Computed values

With r2SCAN, we obtain for Al2SiTe (I-42d) a calculated largest spacing between adjacent energy levels near the Fermi level of 1.285 eV and a calculated ε(lowest unoccupied) − ε(highest occupied) of 1.285 eV. Calculations on an O-for-N substitution (O_N) in As3H4MnNS6 (R3) (1 in 4) with PBEsol yield a calculated largest spacing between adjacent energy levels near the Fermi level of 0.535 eV and a calculated ε(lowest unoccupied) − ε(highest occupied) of 0.000 eV. Experiment gives undoped As3H4MnNS6 (R3) a band gap of 2.08 eV (optical absorption edge). With HSE06+D3(BJ), we obtain for HfS6Se2Sn3 (P3m1) a calculated largest spacing between adjacent energy levels near the Fermi level of 1.180 eV and a calculated ε(lowest unoccupied) − ε(highest occupied) of 1.180 eV. With HSE06+D3(BJ), we obtain for Ru substituting for Ga in GaS (R-3m) (1 in 14) (remark: doubtful) a calculated largest spacing between adjacent energy levels near the Fermi level of 0.900 eV. Measurements on GaS (3-layer polytype, R-3m) find a band gap of 2.55 eV (film, room-temperature photoluminescence). With r2SCAN, we obtain for an Au-for-Cu substitution (Au_Cu) in BaCu2O2 (I41/amd) (1 in 12) a calculated largest spacing between adjacent energy levels near the Fermi level of 1.594 eV and a calculated ε(lowest unoccupied) − ε(highest occupied) of 1.594 eV. Calculations on a neutral O interstitial in Zn4HfSnO8 (P2/m) (28-atom cell) with HSE06 yield a calculated largest spacing between adjacent energy levels near the Fermi level of 3.287 eV and a calculated ε(lowest unoccupied) − ε(highest occupied) of 3.287 eV. With HSE06, we obtain for C2ClN2NiRb (I4/mmm) a calculated largest spacing between adjacent energy levels near the Fermi level of 3.947 eV, a calculated ε(lowest unoccupied) − ε(highest occupied) of 3.947 eV and a maximum local spin moment of 1.728 μ_B. Calculations on a neutral Al vacancy (site 2 of 2) in In2GaAlP4 (Pm) (32-atom cell) with HSE06 (remark: doubtful: the cell, or its vacuum, may be too small for this result) yield a calculated largest spacing between adjacent energy levels near the Fermi level of 1.629 eV. Experimentally, undoped Al0.25Ga0.25In0.5P (alloy, F-43m) has a band gap of 2.25 eV (disordered alloy, at direct-indirect crossover composition). Calculations on an As-for-S substitution (As_S) in SSeSi (C2/m) (10% As) with HISS yield a calculated largest spacing between adjacent energy levels near the Fermi level of 2.167 eV, a calculated ε(lowest unoccupied) − ε(highest occupied) of 2.167 eV, a total magnetization of the cell of 1 μ_B and a maximum local spin moment of 0.407 μ_B. With BEEF-vdW, we obtain for a P-for-O substitution (P_O) (next to 1 Ti) in potassium dititanate (C2/m) (1 in 20) a calculated largest spacing between adjacent energy levels near the Fermi level of 1.139 eV and a calculated ε(lowest unoccupied) − ε(highest occupied) of 0.547 eV. Calculations on F substituting for O (site 2 of 3) in KLaTi2O6 (Imm2) (1 in 24) with HSE06 yield a calculated largest spacing between adjacent energy levels near the Fermi level of 3.489 eV and a calculated ε(lowest unoccupied) − ε(highest occupied) of 0.000 eV. Calculations on Cl substituting for O (4-fold site) in KCrS2O8 (P-3) (1 in 24) with HSE06 yield a calculated largest spacing between adjacent energy levels near the Fermi level of 2.113 eV, a calculated ε(lowest unoccupied) − ε(highest occupied) of 2.113 eV, a total magnetization of the cell of 10 μ_B and a maximum local spin moment of 2.623 μ_B. Calculations on AlAs9In8 (Cm) (close pair) with HSE06 yield a calculated largest spacing between adjacent energy levels near the Fermi level of 0.657 eV, a calculated ε(lowest unoccupied) − ε(highest occupied) of 0.657 eV and a defect–defect interaction energy (negative if attractive) of -0.004 eV. With HSE06, we obtain for Al substituting for Zn in CdHg2ZnS4 (R3m) (1 in 4) a calculated largest spacing between adjacent energy levels near the Fermi level of 1.029 eV and a calculated ε(lowest unoccupied) − ε(highest occupied) of 0.000 eV. With TASK, we obtain for an Ag-for-Cu substitution (Ag_Cu) in Cu2O4ScY (P-3m1) (1 in 8) a calculated largest spacing between adjacent energy levels near the Fermi level of 3.157 eV and a calculated ε(lowest unoccupied) − ε(highest occupied) of 3.157 eV. With HSE06, we obtain for Br6Pb2Sn (R-3m) a calculated largest spacing between adjacent energy levels near the Fermi level of 2.863 eV and a calculated ε(lowest unoccupied) − ε(highest occupied) of 2.863 eV. With rVV10, we obtain for Sr substituting for Cs in CsKPdH4 (I-4m2) (1 in 4) a calculated largest spacing between adjacent energy levels near the Fermi level of 2.293 eV and a calculated ε(lowest unoccupied) − ε(highest occupied) of 0.000 eV. Calculations on the neutral Ga vacancy (V_Ga) (site 1 of 2) in Ga2GeMg3O8 (Cm) (28-atom cell) with HSE06 yield a calculated largest spacing between adjacent energy levels near the Fermi level of 1.701 eV, a calculated ε(lowest unoccupied) − ε(highest occupied) of 0.348 eV, a total magnetization of the cell of 3 μ_B and a maximum local spin moment of 0.775 μ_B. With TASK, we obtain for Te substituting for Br in a sheet of Sr2SeBr2 (1 in 14) a calculated largest spacing between adjacent energy levels near the Fermi level of 3.407 eV and a calculated ε(lowest unoccupied) − ε(highest occupied) of 1.101 eV. Calculations on a P-for-N substitution (P_N) (site 1 of 4) in N8Sc5Y3 (C2/m) (1 in 16) with HSE06 yield a calculated largest spacing between adjacent energy levels near the Fermi level of 0.719 eV and a calculated ε(lowest unoccupied) − ε(highest occupied) of 0.719 eV. With HSE06, we obtain for a Ni-for-Ag substitution (Ni_Ag) in AgRbSe2Zn (C2/m) (1 in 6) (remark: doubtful) a calculated largest spacing between adjacent energy levels near the Fermi level of 2.331 eV. With HSE06+D3(BJ), we obtain for magnesium telluride (R-3m) a calculated largest spacing between adjacent energy levels near the Fermi level of 2.822 eV and a calculated ε(lowest unoccupied) − ε(highest occupied) of 2.822 eV. Experiment gives MgTe (phase not stated) a band gap of 3.49 eV. Calculations on neutral antisite In on the Al sublattice (In_Al) in AlAsIn2P2 (Cm) (36-atom cell) with r2SCAN50+SOC yield a calculated largest spacing between adjacent energy levels near the Fermi level of 3.815 eV and a calculated ε(lowest unoccupied) − ε(highest occupied) of 3.815 eV. Calculations on an Au-for-Ge substitution (Au_Ge) in orthorhombic copper germanate (1 in 6) with SCAN+rVV10 (remark: not the ground state; doubtful: the cells may be in different spin or electronic states, so their differences needn't come from the stated change) yield a calculated largest spacing between adjacent energy levels near the Fermi level of 0.460 eV and a calculated ε(lowest unoccupied) − ε(highest occupied) of 0.201 eV. Measurements on undoped CuGeO3 (orthorhombic chain germanate, Pmma) find a band gap of 3.5 eV (optical absorption).